Computed values

Formula	Space group	System	Theory	Remark	Result
Ni₂₆Zn₈N₉	#38	(001)-oriented surface	RPBE	-	RPBE-calculated adsorption energy E_ads for COOH -0.34 eV; RPBE-calculated adsorption energy E_ads for HCOO -0.13 eV; difference in adsorption energies ΔΔE_ads(COOH − HCOO) at the RPBE level -0.21 eV
IrWO₆	#14	-	DFT (r2SCAN)	-	ρ_calc 7.66 g cm⁻³; formation energy ΔE_cp relative to the most competing phases 113 meV atom⁻¹; cohesive energy E_c 5.42 eV/atom; electronic DOS g(E_F) 0.15 per eV per atom
Ti₁₄SnV₈CH₃Se₄₂	#146	-	r2SCAN+rVV10	-	energy of exfoliation 7.0 meV Å⁻²
Ra₂Ba₂O(O₂)₃	#51	-	r2SCAN+rVV10	-	incompressibility 71 GPa
MnHfO₃	#161	(112̄0)-oriented surface	DFT (r2SCAN)	-	ionization potential (IP) 5.20 eV
PbGaF₇	#74	-	DFT (r2SCAN)	-	clamped-ion permittivity ε_∞ computed with the r2SCAN functional 2.25
SrZn₁₃S₁₄	#143	-	r2SCANh	-	ρ_calc 4.01 g cm⁻³; formation energy ΔE_cp relative to the most competing phases 47 meV atom⁻¹
Sc₄Hf₂C₅	#10	-	DFT (r2SCAN)	the magnetic order is undecided	maximum local moment m_max 0.06 μ_B; volume magnetization μ_0M 0.07 T; unsigned degree of spin polarisation at E_F 32 %
Sr2Ca3V3O13	P-1	-	r2SCAN+rVV10	-	ρ_calc 3.76 g cm⁻³; formation energy ΔE_cp relative to the most competing phases -5 meV atom⁻¹; cohesive energy E_c 6.06 eV/atom
La₆Sn₂C	#225	-	DFT (r2SCAN)	-	ρ_calc 6.65 g cm⁻³; formation energy ΔE_cp relative to the most competing phases 12 meV atom⁻¹; cohesive energy E_c 4.77 eV/atom; electronic DOS g(E_F) 0.71 per eV per atom
Ga32As7P24Cl	P-43m	-	DFT (r2SCAN)	-	V/N 20.9 Å³ per atom
AuVO3	Pnna	-	r2SCAN+U	-	V/N 20.3 Å³ per atom
CaZn3As3	P63/mmc	-	DFT (r2SCAN)	-	ΔE_f -0.54 eV/atom
Bi₄Ni₆O₁₉	#197	neutral vacancy on the oxygen sublattice (V_{O}), O-rich	DFT (r2SCAN)	-	defect formation enthalpy ΔH_f -0.27 eV
Li₆Ca₃MgP₂N₈	#6	-	DFT (r2SCAN)	-	clamped-ion permittivity ε_∞ computed with the r2SCAN functional 4.57
ZnAl₃₁As₃₁Po	#160	-	r2SCANh	-	magnetization M 0.00 μB/atom
Ta₃W₂AuSb	#139	-	DFT (r2SCAN)	-	V/N 19.1 Å³ per atom
Pb21IrV6O28(PO4)7	R3	-	r2SCAN+rVV10	-	ρ_calc 7.64 g cm⁻³; formation energy ΔE_cp relative to the most competing phases 44 meV atom⁻¹; cohesive energy E_c 5.13 eV/atom
LiF₂	#58	-	r2SCAN+rVV10	-	ΔE_f -2.08 eV/atom
Y₃Zr₂Sn₂Sb	#63	-	DFT (r2SCAN)	-	computed band-gap energy 0.00 eV
Ca₃Zn₂Ta₂SiO₁₂	#142	-	a hybrid's calculation of manganese's light (HSE06 ΔSCF on r2SCAN+U's structure, scaled to measurement)	-	E_em(Mn²⁺) 1.99 eV
Ag₂PbAl₂Sn₃S₈	#14	indium dopant on a tin site (In_{Sn})	r2SCAN+rVV10, against HSE06's band edges	-	depth of the defect's deepest level from the nearer band edge 0.80 eV; E_C − E_D 1.03 eV; acceptor level position above E_v 0.80 eV
Cr₂NbO₆	#136	-	DFT (r2SCAN)	-	ρ_calc 5.23 g cm⁻³; formation energy ΔE_cp relative to the most competing phases 17 meV atom⁻¹; cohesive energy E_c 5.91 eV/atom; electronic DOS g(E_F) 0.22 per eV per atom
Cs₃AuI₂	#164	-	r2SCAN+rVV10	-	ΔE_f -1.29 eV/atom